Simulation summary

Compound & Space group & Case & experiment & Theory & Remark & Result \\
\hline
rhombohedral lithium dysprosium indium fluoride LiDyIn2F6 & R3m & - & - & r2SCAN meta-GGA & 4f levels left out & computed least direct gap 3.32 eV \\
hexagonal intermetallic LaIn2 & P6/mmm & - & - & r2SCAN meta-GGA & - & volume 28.3 Å³/atom \\
tetragonal tantalum molybdenum ruthenium antimonide TaMoRuSb & P4/nmm & element: Sb & - & a learned potential, harmonic, on a structure that the potential relaxed and DFT didn't & - & lowest optical phonon at Γ (negative if imaginary) by a learned potential 84 cm⁻¹; highest phonon at Γ without the LO shift by a learned potential 256 cm⁻¹; lowest phonon among the waves that double the cell (negative if imaginary) by a learned potential 58 cm⁻¹; most imaginary phonon (negative, or 0 if there is none) by a learned potential 0 cm⁻¹; top of the phonon spectrum by a learned potential 274 cm⁻¹; mean phonon frequency by a learned potential 157 cm⁻¹ \\
Li2MgTl & F-43m & - & Li2MgTl (Fm-3m): volume = 19.68 Å³/atom (diffraction) & r2SCAN meta-GGA & - & volume 19.6 Å³/atom \\
rhombohedral scandium actinium oxide ScAc3O6 & R3 & - & - & HSE06 hybrid DFT & - & computed least direct gap 5.26 eV \\
NaZn2ScO4 & R-3m & - & - & HSE06 hybrid DFT & - & computed band gap 3.75 eV \\
monoclinic aluminium tantalate & P2/c & temperature: 300 & AlTaO4 (C2/m): thermal conductivity = 3.9 W/(m K) (polycrystal, 94.5% dense, 298 K, laser flash with DSC heat capacity) & Boltzmann equation in r²SCAN & - & mean lattice thermal conductivity in r2SCAN at 300 K 11.5 W/(m K) \\
rhombohedral Cs2Sn(OH)6 & R-3 & - & - & r²SCAN+rVV10 & - & density 4.30 g/cm³; energy above competing phases -3 meV/atom; cohesive energy 3.88 eV/atom \\
Ca2HfZrN4 & R-3m & - & - & HSE06, on the structure from r²SCAN & - & electronic permittivity in HSE06 7.30 \\
rhombohedral mercury tin fluoride Hg2SnF3 & R-3m & - & - & r²SCAN+rVV10, from the optical spectrum & - & plasma energy of the free electrons 4.44 eV \\
orthorhombic gold mercury arsenide Au2HgAs2 & Cmcm & - & - & r²SCAN+rVV10 & - & energy above competing phases 25 meV/atom \\
monoclinic lead titanium oxide Pb3TiO6 & Cm & - & - & r²SCAN, of the electrons alone, at long wavelengths & - & refractive index 2.396; birefringence 0.062 \\